DFT results

According to mBEEF, Ta2Si (space group P-3m1, No. 164) ((10-10) in-plane biaxial strain of -3%) has a cell volume per atom of 16.7 Å³ per atom.
According to HSE06, Nb2MnRu (space group Fm-3m, No. 225) has a cell volume per atom of 14.9 Å³ per atom.
At the PET-OMAD-S (machine-learned potential) level, SrLaAg2P2 (space group P-3m1, No. 164) shows a cell volume per atom of 22.3 Å³ per atom.
At the r2SCAN+D3(BJ) level, 1T-PtS2 ((10-10) in-plane biaxial strain of +3%) shows a cell volume per atom of 19.4 Å³ per atom. Experiment gives unstrained PtS2 (P-3m1) a volume of 18.26 Å³/atom (diffraction).
According to r2SCAN+SOC, Ta2Nb2CN (space group Imm2, No. 44) has a cell volume per atom of 13.8 Å³ per atom.
At the r2SCAN level, Pb5SnTe6 (space group P-3m1, No. 164) shows a cell volume per atom of 34.5 Å³ per atom.
At the rVV10 level, TiSe3 (space group P21/m) shows a cell volume per atom of 22.5 Å³ per atom.
At the r2SCAN level, MnCoNiCd (space group F-43m, No. 216) shows a cell volume per atom of 13.6 Å³ per atom.
According to PET-OMat-S (machine-learned potential), Cs2NaLiTe2 (space group P-4m2) has a cell volume per atom of 39.0 Å³ per atom.
According to PET-OMat-S (machine-learned potential), Cs2HgTe (space group Fm-3m) has a cell volume per atom of 47.5 Å³ per atom.
According to vdW-DF-cx, MgCu2GeTe4 (space group I-42m, No. 121) (under 8 GPa) has a cell volume per atom of 25.7 Å³ per atom.
At the PBEsol level, CaHg2ZnS4 (space group P3m1, No. 156) shows a cell volume per atom of 24.9 Å³ per atom.
According to PET-OMat-S (machine-learned potential), BaRhGeSi2 (space group I4mm, No. 107) has a cell volume per atom of 20.3 Å³ per atom.
According to PBEsol, Mg4Te2SSe (space group Pmm2, No. 25) has a cell volume per atom of 28.5 Å³ per atom.
At the r2SCAN level, MgZnGeO4 (space group Imma, No. 74) shows a cell volume per atom of 10.3 Å³ per atom.
According to WC, GaAl3N2P2 (space group P3m1, No. 156) ((0001) in-plane biaxial strain of +3%) has a cell volume per atom of 16.0 Å³ per atom.
According to PBEsol, rhombohedral LaCuO3 (uniaxially strained by +2.4% along [11-20]) has a cell volume per atom of 11.3 Å³ per atom. Experiment gives unstrained LaCuO3 (R-3c) a volume of 11.54 Å³/atom (diffraction).
At the PET-OMat-S (machine-learned potential) level, B2 RhAl shows a cell volume per atom of 13.5 Å³ per atom.
According to LDA, Sc2InN3 (space group Immm, No. 71) has a cell volume per atom of 11.3 Å³ per atom.
According to PBEsol, Hg2TeSe (space group P-4m2, No. 115) has a cell volume per atom of 31.6 Å³ per atom.
At the r2SCAN+rVV10 level, ZrGeS3Se (space group Cmc21, No. 36) shows a cell volume per atom of 22.4 Å³ per atom.
According to rev-vdW-DF2, ZnHgSeTe (space group P3m1, No. 156) ((001) in-plane biaxial strain of -1.5%) has a cell volume per atom of 29.4 Å³ per atom.
At the PBEsol+D3(BJ) level, AlN (space group P42/mnm, No. 136) (uniaxially strained by +3% along [110]) shows a cell volume per atom of 11.0 Å³ per atom. As measured, unstrained AlN (P63mc) has a volume of 10.43 Å³/atom (diffraction).
According to HSE06, TiAl2 (space group Cmmm, No. 65) ((100) in-plane biaxial strain of -1%) has a cell volume per atom of 15.5 Å³ per atom. Experiment gives unstrained TiAl2 (Cmmm) a volume of 16.09 Å³/atom (diffraction).